Simulation summary

At the PBE level, trigonal AsGaInSb (No. 156) shows a V/N of 30 Å³ per atom.
At the vdW-DF-C09 level, 4H-carbon shows a V/N of 6 Å³ per atom. Experiment gives C (Fd-3m) a volume of 5.67 Å³/atom (323 K, diffraction).